PBEsol+D3 predicts that ordered Si1.5Ge0.5C in Imm2, No. 44 has a D(E) averaged from about 0.2 eV below to about 0.2 eV above EF of 0.133 states/eV per atom.
PBEsol gives Ti4AlGe in I422, No. 97 a D(E) averaged from about 0.2 eV below to about 0.2 eV above EF of 0.809 states/eV per atom, a shear modulus (VRH average) of 69.25 GPa, an isotropic Young's modulus in the Voigt–Reuss–Hill (VRH) scheme of 175.7 GPa, an elastic stiffness c11 of 175.4 GPa, an elastic stiffness c12 of 108.0 GPa and an elastic stiffness c13 of 79.27 GPa.
WC gives Mn3Pt in Pm-3m, No. 221 (+3% isotropic strain within the (110) plane) a D(E) averaged from about 0.2 eV below to about 0.2 eV above EF of 1.270 states/eV per atom, a Fermi velocity averaged over the Fermi surface of 3.372 10⁵ m/s, a spin polarization near the Fermi level of 15.67 % and a maximum site-projected spin moment of 0.776 Bohr magnetons. Experimentally, Mn3Pt (Pm-3m) has an ordered moment of 3 μB (for Mn, give or take 0.3, at 77 K, by neutron diffraction, on a powder).
HSE06 predicts that AgAl2B6 in P6/mmm, No. 191 has a D(E) averaged from about 0.2 eV below to about 0.2 eV above EF of 0.130 states/eV per atom.
r2SCAN+SOC gives InSi2 in R-3m, No. 166 (lattice fixed to that of InGa2) a D(E) averaged from about 0.2 eV below to about 0.2 eV above EF of 0.445 states/eV per atom and a Fermi velocity averaged over the Fermi surface of 8.016 10⁵ m/s.
AM05+SOC gives HfPtCu2 in P4/mmm a D(E) averaged from about 0.2 eV below to about 0.2 eV above EF of 0.932 states/eV per atom.
r2SCAN predicts that Nb2Mo3 in R-3m, No. 166 has a D(E) averaged from about 0.2 eV below to about 0.2 eV above EF of 0.526 states/eV per atom.
HSE06 predicts that Cr3N in P6322, No. 182 (-4.5% isotropic strain within the (0001) plane) has a D(E) averaged from about 0.2 eV below to about 0.2 eV above EF of 0.543 states/eV per atom, an E_strained − E_unstrained of 70.29 meV per atom and a half-trace of the in-plane stress tensor (compression negative) of -27.07 GPa.
r2SCAN+D3(BJ)-ATM gives Ti3Pd5 in P4/mmm a D(E) averaged from about 0.2 eV below to about 0.2 eV above EF of 0.620 states/eV per atom.
MS2 predicts that Sr2Ir in Fm-3m, No. 225 has a D(E) averaged from about 0.2 eV below to about 0.2 eV above EF of 0.901 states/eV per atom and a Fermi velocity averaged over the Fermi surface of 3.522 10⁵ m/s.
LAK gives TiGeSi in P4/mmm, No. 123 (lattice fixed to that of WGeSi) a D(E) averaged from about 0.2 eV below to about 0.2 eV above EF of 0.748 states/eV per atom.
r2SCAN gives Ga2SbN2As in P3m1 (on the lattice of Ga2AlN2As) a D(E) averaged from about 0.2 eV below to about 0.2 eV above EF of 0.333 states/eV per atom, an unscreened plasma frequency along c of 2.762 eV, a product of resistivity and electron mean free path, averaged over directions of 18.83 10⁻¹⁶ Ω m² and a basal-plane ρλ of 16.12 10⁻¹⁶ Ω m².
r2SCAN gives BaPdPt2O6 in Cmmm, No. 65 a D(E) averaged from about 0.2 eV below to about 0.2 eV above EF of 0.192 states/eV per atom.
LAK predicts that YWO4 in Cmmm has a D(E) averaged from about 0.2 eV below to about 0.2 eV above EF of 0.409 states/eV per atom.
PBEsol gives Cu3ScS4 in Cmmm, No. 65 a D(E) averaged from about 0.2 eV below to about 0.2 eV above EF of 0.532 states/eV per atom.
HSE06 gives YHfPdCu in F-43m a D(E) averaged from about 0.2 eV below to about 0.2 eV above EF of 0.498 states/eV per atom and a Fermi velocity averaged over the Fermi surface of 4.515 10⁵ m/s.